Within r2SCAN meta-GGA, BaPaNbO6 (P6322) is found to have an atomic volume of 17 Å³/atom.
Within r2SCAN meta-GGA, MoAlB MAB phase is found to have a ΔE<sub>f</sub> of -0.5 eV/atom. In experiments on it, the formation enthalpy is -132 kJ/mol (layered orthorhombic MoAlB, ceramic, 298 K, thermal analysis and calorimetry with literature data for MoB and Al).
Within r2SCAN meta-GGA, tetragonal Ba<sub>3</sub>Sc<sub>2</sub>Cr<sub>2</sub>As<sub>2</sub>O<sub>5</sub> (I4/mmm) is found to have a calculated energy gap of 0.0 eV.
tetragonal Tl<sub>2</sub>O (P-4m2) was studied in rev-vdW-DF2, where its ρ<sub>calc</sub> equals 9.38 g/cc. In the lab, Tl2O (rhombohedral, R-3m) shows a density of 10.36 g/cm³.
orthorhombic CsNaSnSe<sub>3</sub> (Cmcm) was studied in HSE06 hybrid DFT, where its calculated energy gap equals 1.4 eV.
Within HSE06 hybrid DFT, tetragonal RbAuI<sub>3</sub> (I4/mmm) is found to have a calculated energy gap of 0.7 eV. Measurements on RbAuI3 (distorted double perovskite, monoclinic, C2/m) find a band gap of 1.11 eV (powder absorption spectroscopy).
cubic Ba<sub>2</sub>MnUO<sub>6</sub> (Fm-3m) (transition: Curie) was studied in r2SCAN+U fit to orders, mean field, where its mean-field T<sub>C</sub> from exchange constants fitted to the energies of magnetic configurations equals 56 K.
monoclinic Li<sub>5</sub>Cr<sub>2</sub>RuO<sub>8</sub> (C2) was studied in a test of r2SCAN's magnetic order (no splitting calculated), where its average altermagnetic splitting ⟨ΔE⟩ from HSE06 equals 0.000 eV.
hexagonal LiNiAs (P6<sub>3</sub>/mmc) was studied in r2SCAN meta-GGA, where its ρ<sub>calc</sub> equals 6.04 g/cc, its energy relative to competing phases equals 117 meV/atom, its cohesive energy E<sub>c</sub> equals 3.50 eV/atom and its N(E<sub>F</sub>) equals 0.42 per eV per atom.
2H-AuAlO<sub>2</sub> (P6<sub>3</sub>/mmc) was studied in r2SCAN meta-GGA, where its ΔE<sub>f</sub> equals -2.1 eV/atom.
orthorhombic CsH<sub>4</sub>F<sub>5</sub> (Fdd2) was studied in r2SCAN meta-GGA, where its atomic volume equals 14 Å³/atom.
cubic Ti<sub>2</sub>FeNi (Fm-3m) was studied in r2SCAN meta-GGA, where its ρ<sub>calc</sub> equals 6.54 g/cc, its energy relative to competing phases equals 49 meV/atom, its cohesive energy E<sub>c</sub> equals 4.94 eV/atom and its N(E<sub>F</sub>) equals 1.13 per eV per atom.
Within r2SCAN meta-GGA, TiTc3 (Fm-3m) is found to have a ρ<sub>calc</sub> of 9.77 g/cc, a cohesive energy E<sub>c</sub> of 6.13 eV/atom and a N(E<sub>F</sub>) of 0.70 per eV per atom.
triclinic CrZr(BO<sub>3</sub>)<sub>2</sub> (P-1) was studied in r2SCAN+U, where its atomic volume equals 10 Å³/atom.
tetragonal CaNi<sub>4</sub>Sn<sub>2</sub> (I4/mcm) was studied in r2SCAN+rVV10, where its ΔE<sub>f</sub> equals -0.3 eV/atom.
Within r2SCAN+rVV10, tetragonal RbMn<sub>4</sub>P<sub>3</sub> (P4/mmm) is found to have an atomic volume of 20 Å³/atom.